Computed values

Q: What does SevenNet-0 (machine-learned potential) give for CsRb₂PF₆ in #146 (remark: without LO-TO splitting)?
A: The highest optical phonon frequency at Γ is 607 1/cm.

Task: estimate the r²SCAN result for Li2AgBiF6 in R3 (remark: without LO-TO splitting).
Answer: highest optical phonon frequency at Γ 427 1/cm

Task: estimate the r²SCAN result for CaF2 in Fm-3m (+1.12% shear strain between [110] and [001]) (remark: without LO-TO splitting).
Answer: highest optical phonon frequency at Γ 329 1/cm
In experiments on unstrained CaF2 (fluorite, Fm-3m), the highest zone-centre phonon is 323 cm⁻¹ (single crystal, 300 K, Raman spectroscopy).

Q: What does GGA-PBEsol give for SrCaCdAsSb in #36 (-1% uniaxial strain along [100]) (remark: without LO-TO splitting)?
A: The highest optical phonon frequency at Γ is 218 1/cm.

Task: estimate the r²SCAN result for SiGeN₂O in #1 (-0.75% biaxial strain in the (001) plane) (remark: without LO-TO splitting).
Answer: highest optical phonon frequency at Γ 967 1/cm

Task: estimate the MACE-MPA-0 (machine-learned potential) result for NbCu₂Al in #99 (remark: without LO-TO splitting).
Answer: highest optical phonon frequency at Γ 310 1/cm

Q: What does GGA-PBEsol give for PbSi₂CGe₂ in #156 (+1% biaxial strain in the (11-20) plane) (remark: without LO-TO splitting)?
A: The highest optical phonon frequency at Γ is 715 1/cm.

Q: What does PET-OMAD-S (machine-learned potential) give for TaRhPt in #44 (remark: without LO-TO splitting)?
A: The highest optical phonon frequency at Γ is 194 1/cm.

Task: estimate the rVV10 result for Ge2RuNbO6 in R3 (remark: without LO-TO splitting).
Answer: highest optical phonon frequency at Γ 654 1/cm

Q: What does HSE12 give for Ag2In2SeS3 in C2 (+1% biaxial strain in the (001) plane) (remark: without LO-TO splitting)?
A: The highest optical phonon frequency at Γ is 326 1/cm.

Task: estimate the GGA-PBEsol result for Sc₄N₂SbTe in #187 (remark: without LO-TO splitting).
Answer: highest optical phonon frequency at Γ 456 1/cm

Q: What does PET-OMAD-S (machine-learned potential) give for Pt2Mo-type VNi₂ in #71 (+3% uniaxial strain along [001]) (remark: without LO-TO splitting)?
A: The highest optical phonon frequency at Γ is 274 1/cm.

Task: estimate the MACE-MPA-0 (machine-learned potential) result for TiCoPtGa in #119 (remark: without LO-TO splitting).
Answer: highest optical phonon frequency at Γ 234 1/cm

Task: estimate the GGA-PBEsol result for Cu₃PSe₄ in #215 (remark: without LO-TO splitting).
Answer: highest optical phonon frequency at Γ 308 1/cm

Q: What does GGA-PBEsol give for hexagonal ZrO in #189 (+1.6% uniaxial strain along [1-100]) (remark: without LO-TO splitting)?
A: The highest optical phonon frequency at Γ is 523 1/cm.

Q: What does r2SCAN+D3(BJ) give for WV₃S₈ in #187 (on the lattice of WMo3S8) (remark: without LO-TO splitting)?
A: The highest optical phonon frequency at Γ is 448 1/cm.